Calculated properties

r2SCAN+rVV10 gives Co3AuSb12 [R-3, No. 148] a density of 7.81 g/cm³, an energy above competing phases of 49 meV/atom, a cohesive energy of 3.31 eV/atom and a states at Fermi level of 0.43 per eV per atom.
r2SCAN predicts that a CdGeAsP(102) slab [I212121, No. 24] has a surface energy of 0.65 J/m2.
r2SCAN predicts that a ZrTi2N2(0001) slab [P-3m1, No. 164] (remark: perhaps lowered by a distortion) has a surface energy of 2.07 J/m2.
Boltzmann equation in r2SCAN+U gives Mg2Co3O8 [P-1, No. 2] (remark: without scattering by spins) a ratio of the lattice thermal conductivity in r2SCAN+U at 300 K in the best direction to that in the worst of 1.74, a lattice thermal conductivity in r2SCAN+U at 300 K in the worst direction of 12.78 W/(m K) and a mean lattice thermal conductivity at 300 K by the Boltzmann equation in r2SCAN+U of 19.03 W/(m K).
Boltzmann equation in r2SCAN+U predicts that rock-salt nickel oxide (remark: without scattering by spins) has a ratio of the best direction's lattice thermal conductivity to the worst's at 300 K by the Boltzmann equation in r2SCAN+U of 1.00, a lattice thermal conductivity in its worst direction at 300 K by the Boltzmann equation in r2SCAN+U of 41.94 W/(m K) and a mean lattice thermal conductivity in r2SCAN+U at 300 K of 41.94 W/(m K). As measured, it has a thermal conductivity of 30 W/(m K) (300 K).
r2SCAN gives TlBa2TaO6 [Fm-3m] a shear modulus of 67 GPa and a Young's modulus of 175 GPa.
r2SCAN gives a tetragonal double perovskite Sr2GaSbO6(110) slab a surface energy of 1.39 J/m2.
HSE06 gives GdH2Cl [R-3m, No. 166] a computed band gap of 2.54 eV.